DFT results

DFT (PBE) gives tetragonal AlCo<sub>2</sub>Ti (#123) ((110)-plane biaxial strain: +3%) (remark: doubtful) a lattice constant a of 4.128 angstrom, a ρ of 6.233 g/cm3, a smallest first-neighbour distance of cobalt of 2.557 angstrom, a largest Co–ligand distance in the first coordination shell of 2.557 angstrom and a strain perpendicular to the (110) plane of -2.316 %.
DFT (PBE) gives monoclinic WHfO<sub>5</sub> (#6) (+0.75% [100] uniaxial strain) a lattice constant a of 3.943 angstrom, a unit-cell parameter b of 3.823 angstrom, a c-axis lattice parameter of 6.636 angstrom, a ρ of 7.447 g/cm3, an average nearest-neighbor distance of 1.904 angstrom and a smallest first-neighbour distance of hafnium of 1.972 angstrom.
r2SCAN meta-GGA predicts that orthorhombic BiLiTeO<sub>6</sub> (#74) has a lattice constant a of 7.282 angstrom, a unit-cell parameter b of 7.338 angstrom, a c-axis lattice parameter of 10.39 angstrom, a ρ of 5.260 g/cm3 and an average nearest-neighbor distance of 2.007 angstrom.
DFT (PBEsol) predicts that trigonal MoCrN<sub>2</sub> (#164) (+1.5% [1-100] uniaxial strain) has a lattice constant a of 2.794 angstrom, a c-axis lattice parameter of 5.338 angstrom, a ρ of 8.172 g/cm3, an average nearest-neighbor distance of 2.055 angstrom, a smallest first-neighbour distance of nitrogen of 2.023 angstrom and a largest N–ligand distance in the first coordination shell of 2.155 angstrom.
PBE+U gives BaErFe4O7 (P1) a lattice constant a of 6.303 angstrom, a unit-cell parameter b of 6.352 angstrom and a c-axis lattice parameter of 6.394 angstrom.
PBE+D3(BJ) gives rhombohedral Sb (R-3m) (started as R-3m) a lattice constant a of 4.325 angstrom, a c-axis lattice parameter of 11.03 angstrom, a ρ of 6.792 g/cm3, an average nearest-neighbor distance of 2.934 angstrom and a closest interatomic contact involving antimony of 2.934 angstrom. When Sb (R-3m) is measured, a = 4.307, c = 11.273 Å (trigonal) and the density is 6.69 g/cm³ (300 K).
DFT (PBEsol) predicts that YbC6 (P63/mmc) (-1.5% biaxial strain in the (0001) plane) has a lattice constant a of 4.259 angstrom, a c-axis lattice parameter of 8.837 angstrom, a ρ of 5.864 g/cm3, an average nearest-neighbor distance of 1.592 angstrom, a smallest first-neighbour distance of ytterbium of 2.626 angstrom and a largest Yb–ligand distance in the first coordination shell of 2.626 angstrom. In the lab, unstrained YbC6 (first-stage intercalation compound, hexagonal, P63/mmc) shows a = 4.32, c = 9.147 Å (diffraction).
DFT (PBE) gives orthorhombic Ag<sub>2</sub>ClBr (#74) ((001)-plane biaxial strain: +1.2%) a lattice constant a of 8.201 angstrom, a unit-cell parameter b of 11.61 angstrom, a c-axis lattice parameter of 7.957 angstrom, a ρ of 5.806 g/cm3, an average nearest-neighbor distance of 2.847 angstrom and a smallest first-neighbour distance of silver of 2.817 angstrom.
DFT (PBE) gives cubic Co<sub>3</sub>Y<sub>3</sub>As<sub>4</sub> (#220) a lattice constant a of 9.040 angstrom.
DFT (PBE) predicts that filled skutterudite Os<sub>4</sub>CaSb<sub>12</sub> (#204) has a lattice constant a of 9.434 angstrom, a ρ of 8.947 g/cm3 and an average nearest-neighbor distance of 2.707 angstrom.
DFT (PBEsol) gives normal spinel TiMg<sub>2</sub>O<sub>4</sub> (pressure: 5 GPa) a lattice constant a of 8.298 angstrom, a ρ of 3.731 g/cm3, an average nearest-neighbor distance of 1.892 angstrom, a smallest first-neighbour distance of oxygen of 1.826 angstrom, a largest O–ligand distance in the first coordination shell of 1.826 angstrom and a relative volume change of -2.892 %. As measured, TiMg2O4 (Fd-3m) at ambient pressure has a density of 3.52 g/cm³ (293 K). As measured, TiMg2O4 (spinel, Fd-3m) at ambient pressure has a = 8.44 Å (inverse spinel).
DFT (PBEsol) gives Ti7NbN8 (C2/m) (+1% uniaxial strain along [100]) a lattice constant a of 19.83 angstrom, a unit-cell parameter b of 2.977 angstrom, a c-axis lattice parameter of 5.165 angstrom, a ρ of 5.904 g/cm3, an average nearest-neighbor distance of 2.104 angstrom and a smallest first-neighbour distance of nitrogen of 2.083 angstrom.
DFT (PBEsol) gives orthorhombic ZnCu<sub>2</sub>SiS<sub>4</sub> (#31) ((001)-plane biaxial strain: -3.6%) a lattice constant a of 7.022 angstrom, a unit-cell parameter b of 6.143 angstrom, a c-axis lattice parameter of 6.243 angstrom, a ρ of 4.301 g/cm3, an average nearest-neighbor distance of 2.172 angstrom and a smallest first-neighbour distance of sulfur of 2.119 angstrom. In the lab, ZnCu2SiS4 (Pmn21) shows a = 7.437, b = 6.4, c = 6.139 Å (single crystal, 296 K, single-crystal X-ray diffraction, on the paper's own axes). In the lab, unstrained ZnCu2SiS4 (orthorhombic wurtz-stannite, Pmn21) shows a density of 3.94 g/cm³ (observed).
DFT (PBEsol) gives cubic BiRbO<sub>3</sub> (#221) a lattice constant a of 4.257 angstrom, a ρ of 7.369 g/cm3 and an average nearest-neighbor distance of 2.305 angstrom.
DFT (PBE) predicts that KBiZr2O6 (Pmm2) has a lattice constant a of 4.144 angstrom, a unit-cell parameter b of 8.415 angstrom, a c-axis lattice parameter of 4.252 angstrom, a ρ of 5.897 g/cm3, an average nearest-neighbor distance of 2.157 angstrom and a smallest first-neighbour distance of zirconium of 1.983 angstrom.
DFT (PBEsol) predicts that tetragonal HgCdK<sub>2</sub>Br<sub>6</sub> (#123) (pressure: 4.5 GPa) has a lattice constant a of 5.262 angstrom, a c-axis lattice parameter of 10.59 angstrom, a ρ of 4.933 g/cm3, an average nearest-neighbor distance of 2.836 angstrom and an average of the 2 shortest interatomic distances from the Br site of 2.636 angstrom.
DFT (PBE) gives trigonal GeSi<sub>3</sub>C<sub>3</sub>Sn (#156) (-0.8% [11-20] uniaxial strain) a lattice constant a of 3.402 angstrom, a c-axis lattice parameter of 11.42 angstrom, a ρ of 4.545 g/cm3, an average nearest-neighbor distance of 1.967 angstrom, a smallest first-neighbour distance of tin of 2.129 angstrom and a largest Sn–ligand distance in the first coordination shell of 2.131 angstrom.
DFT (PBEsol) predicts that trigonal Ge<sub>2</sub>C (#156) (pressure: 4 GPa) has a lattice constant a of 3.190 angstrom, a c-axis lattice parameter of 19.60 angstrom, a ρ of 6.048 g/cm3, a smallest first-neighbour distance of germanium of 1.958 angstrom and a relative volume change of -3.557 %.
DFT (PBE) predicts that rhombohedral InNi<sub>4</sub>Mn<sub>2</sub>Sb (#166) ((0001)-plane biaxial strain: +0.5%) has a lattice constant a of 4.310 angstrom, a c-axis lattice parameter of 20.93 angstrom, a ρ of 8.599 g/cm3, an average nearest-neighbor distance of 2.598 angstrom, a smallest first-neighbour distance of manganese of 2.601 angstrom and a largest Mn–ligand distance in the first coordination shell of 3.076 angstrom.
DFT (PBEsol) gives K3Sb (P63/mmc) (+2% biaxial strain in the (0001) plane) a lattice constant a of 6.141 angstrom, a c-axis lattice parameter of 10.63 angstrom, a ρ of 2.286 g/cm3, an average nearest-neighbor distance of 3.525 angstrom, a smallest first-neighbour distance of antimony of 3.518 angstrom and a largest Sb–ligand distance in the first coordination shell of 3.975 angstrom. Measurements on unstrained K3Sb (Na3As type, P63/mmc) find a density of 2.35 g/cm³. Measurements on unstrained K3Sb (α, P63/mmc) find a = 6.03, c = 10.69 Å.
DFT (PBE) gives tetragonal FeMnTi<sub>2</sub> (#123) ((001)-plane biaxial strain: +2.25%) a lattice constant a of 3.034 angstrom, a c-axis lattice parameter of 5.874 angstrom, a ρ of 6.342 g/cm3, an average nearest-neighbor distance of 2.599 angstrom, a smallest first-neighbour distance of iron of 2.600 angstrom and a largest Fe–ligand distance in the first coordination shell of 2.600 angstrom.
DFT (PBEsol) predicts that BaSrAu10 (P6/mmm) (+0.8% uniaxial strain along [0001]) (remark: doubtful: the k-mesh, or the interpolation on it, may be too coarse) has a lattice constant a of 5.617 angstrom, a c-axis lattice parameter of 9.247 angstrom, an average nearest-neighbor distance of 2.886 angstrom, a smallest first-neighbour distance of gold of 2.809 angstrom and a largest Au–ligand distance in the first coordination shell of 2.834 angstrom.
DFT (PBE) predicts that rutile GeO2 (P42/mnm) (+1.5% biaxial strain in the (001) plane) has a lattice constant a of 4.553 angstrom, a c-axis lattice parameter of 2.883 angstrom, a ρ of 5.812 g/cm3, an average nearest-neighbor distance of 1.897 angstrom, a smallest first-neighbour distance of germanium of 1.897 angstrom and a largest Ge–ligand distance in the first coordination shell of 1.987 angstrom. When unstrained GeO2 (P42/mnm) is measured, a = 4.395, c = 2.86 Å (X-ray diffraction). When unstrained GeO2 (rutile structure, P42/mnm) is measured, the density is 6.279 g/cm³ (298 K).
PBE+D3(BJ) gives trigonal GeSSe (#156) ((0001)-plane biaxial strain: -2.4%) a lattice constant a of 3.421 angstrom, a c-axis lattice parameter of 5.963 angstrom, a ρ of 5.046 g/cm3, an average nearest-neighbor distance of 2.455 angstrom, a smallest first-neighbour distance of selenium of 2.522 angstrom and a largest Se–ligand distance in the first coordination shell of 2.522 angstrom. As measured, unstrained GeSSe (β) has a density of 3.6 g/cm³ (after shock compression).